Compound, Space group, Case, Functional, Remark, Result, measured
Cu5CoSn2, Pmm2, at 5 GPa, DFT (PBE), -, electronic DOS g(EF) 0.521 states/eV per atom, -
PbTe, P63/mmc, -4.5% biaxial strain in the (0001) plane, B3PW91, "doubtful: the run may have ended in a false, metastable or unconverged electronic or spin state", calculated band gap 0.00 eV, "unstrained PbTe (rock salt, Fm-3m): band gap = 0.31 eV (300 K)"
rhombohedral ordered In0.6Ga0.4P, R3m, (0001)-plane biaxial strain: -3%, DFT (PBEsol), -, hole effective mass (harmonic mean over directions) 0.179 m_e; total energy per atom referenced to zero strain 20.98 meV per atom; ⟨σ∥⟩ (tension positive) -4.947 GPa, -
rhombohedral Ni-In compound Ni3In2, R-3m, strained +1.2% in shear between [11-20] and [1-100], DFT (PBE), -, mean distance to the closest neighbouring atom 2.601 Å; shortest In nearest-neighbour distance 2.635 Å; maximum distance from In to its first-shell neighbors 2.729 Å, -
rhombohedral cobalt nickel silicide Co3NiSi4, R3, -, AM05, -, volume 10.6 Å3/atom, -
rhombohedral Pb2Si3C3Sn2, R3m, P = 12 GPa, DFT (LDA), -, volume 15.8 Å3/atom, -
orthorhombic molybdenum rhenium sulfide MoReS4, Pmma, "uniaxial ε_[010] = +3%, ε⊥ = 0", PBE+D3(BJ), -, mean distance to the closest neighbouring atom 2.388 Å; shortest S nearest-neighbour distance 2.367 Å; maximum distance from S to its first-shell neighbors 2.433 Å, -
hexagonal chromium nitride CrN, P-6m2, -, SevenNet-l3i5 (machine-learned potential), -, volume 8.1 Å3/atom, CrN (Fm-3m): volume = 8.92 Å³/atom (diffraction)